DFT results

HSE06 gives V4C2SnGe (space group P-6m2) a formation energy of -0.50 eV/atom.
optB88-vdW gives CdZn3Se4 (space group I-42m) a theoretical smallest direct gap of 0.937 eV. In the lab, CdZn3Se4 (alloy, F-43m) shows a band gap of 2.46 eV (film, 15 K, photoluminescence).
r2SCAN gives Mg2In2O5 (space group P63/mmc) an elastic constant C33 of 216.4 GPa, an elastic constant C44 of 50.31 GPa, a Poisson's ratio (Hill average) of 0.348, a longitudinal speed of sound in a polycrystal of 6.404 km/s, a transverse speed of sound in a polycrystal of 3.095 km/s and an elastic Debye temperature of 440.9 K.
SCAN+rVV10 gives PbOsF₆ (space group R3̄m) a magnetic moment of 0.25 μB/atom.
PBEsol+DMFT predicts that TiPt₂Al (space group P4/mmm) ((001) biaxial strain, ε = -3%) has a largest lasting moment of a d shell in the paramagnet of 0.224 μB, a largest instantaneous moment of a d shell of 1.628 μB and a mass enhancement of the quasiparticles of 1.190.
PBEsol gives CdSnS (space group P3m1) a volume of 23.0 Å³/atom.
LAK predicts that TlTaO3 (space group Fd-3m) has a theoretical band gap of 0.72 eV.
r²SCAN+D3(BJ) predicts that SeO (space group Ama2) has a volume of 17.3 Å³/atom.
PBEsol predicts that Ba₂TlNbO₆ (space group C2/m) has an energy relative to the I4/m structure of 0.070 meV/atom.
PBEsol gives In2AlGa2P4As (space group Cm) (-1.2% uniaxial strain along [100]) an electron effective mass of 0.10 m_e.
HSE06 gives AgZnGaS₃ (space group Cm) ((001) biaxial strain, ε = +2%) a longest distance from Zn to its first shell of neighbours of 2.426 Å.
HSE06 gives BaCaZn2Bi4 (space group Imma) (on the lattice of BaCaCd2Bi4) a theoretical band gap of 0.00 eV.
OFR2 predicts that ordered CuSn₀.₅Ge₀.₅O₃ (space group Pmm2) (-1.5% biaxial (001) strain at constant perpendicular cell length) has a density of states within about 0.2 eV of the Fermi level of 0.471 states/eV per atom.
Stillinger-Weber (force field) predicts that Zn₂CdS₃ (space group Cmc2₁) has a volume of 21.4 Å³/atom.
r2SCAN gives TaVP₂O₁₀ (space group P4mm) a median energy of the optical transitions of 6.704 eV.
r2SCAN predicts that TlRbLa2O4 (space group P-6m2) has a lowest optical phonon at the zone centre (negative if imaginary) of 32.15 cm⁻¹.
PET-OMAD-S (machine-learned potential) gives SrLiAs (space group P6₃/mmc) a formation energy of -1.04 eV/atom.
r2SCAN gives AuAg4In (space group Cmmm) a formation energy of -0.08 eV/atom.
PBEsol gives Na₂SrSe₂ (space group P3̄m1) an electron effective mass of 0.21 m_e.
HSE06 predicts that Co₄NiPt₄Cu (space group Cm) (under 3 GPa) has a theoretical band gap of 0.00 eV.
LDA predicts that Ca₂SeF₂ (space group P3̄m1) has a static dielectric constant of 9.2.
PET-OMat-S (machine-learned potential) predicts that Ru₂CoNi₂Al₃ (space group R3m) has a bulk modulus of 182 GPa.
r2SCAN gives K₂CoF₆ (space group Fm3̄m) a largest spin moment on one atom of 3.456 μB.
r2SCAN predicts that IrGe (space group P63mc) has a density of 10.63 g/cm³, a mean distance to the nearest neighbour of 2.375 Å, a lattice constant a of 3.874 Å, a lattice constant c of 6.365 Å and a shortest distance from Ir to another atom of 2.375 Å.
optPBE-vdW gives CoP₂O₆ (space group P3̄1m) (lattice fixed to that of CoAs₂O₆) a shear modulus (Hill average) of 57.02 GPa, a Young's modulus (Hill average) of 139.4 GPa, an elastic constant C11 of 234.7 GPa, an elastic constant C12 of 76.10 GPa, an elastic constant C13 of 7.28 GPa and an elastic constant C33 of 145.6 GPa.
r2SCAN gives Nb₁₅Co (space group Cmmm) (under uniaxial strain of +0.8% in the [010] direction) a longest distance from Nb to its first shell of neighbours of 3.340 Å and a mean transverse strain of -0.319 %.
CHGNet 0.3.0 (machine-learned potential) gives Cs₂WOBr₅ (space group I4mm) (remark: without LO-TO splitting) a highest zone-center phonon of 795 cm-1.
SevenNet-l3i5 (machine-learned potential) gives Rb4MoS4 (space group P-43m) (remark: without LO-TO splitting) a highest zone-center phonon of 357 cm-1.
r2SCAN gives LaCr2Si2 (space group I4/mmm) (+1.6% uniaxial strain along [110]) a volume of 18.9 Å³/atom.
LDA predicts that Ti2AsPSe8 (space group C2/m) (-1.2% biaxial strain in the (001) plane) has a density of states within about 0.4 eV of the Fermi level of 0.403 states/eV per atom.
r2SCAN predicts that Ba₃Pb₂Si₂ (space group Immm) (lattice fixed to that of Ba₃Ge₂Si₂) has a density of states within about 0.2 eV of the Fermi level of 0.572 states/eV per atom.
LDA predicts that C₅H₄O₃ (space group P2₁/c) has a theoretical smallest direct gap of 3.575 eV.